wurtzite AlP, -2.4% biaxial strain in the (11-20) plane
functional: GFN1-xTB (tight binding)
cell volume per atom: 20.9 Å3/atom

TiF4 (space group I4/mmm)
functional: PBE+D3(BJ)
remark: doubtful
cell volume per atom: 12.9 Å3/atom

β-GaN
functional: SCAN
cell volume per atom: 11.7 Å3/atom
experiment: GaN (P63mc): volume 11.52 Å³/atom (diffraction)

Co3NiSi8 (space group C2/m)
functional: PBE
electronic DOS in a window of about ±0.4 eV centered on the Fermi energy: 0.281 states/eV per atom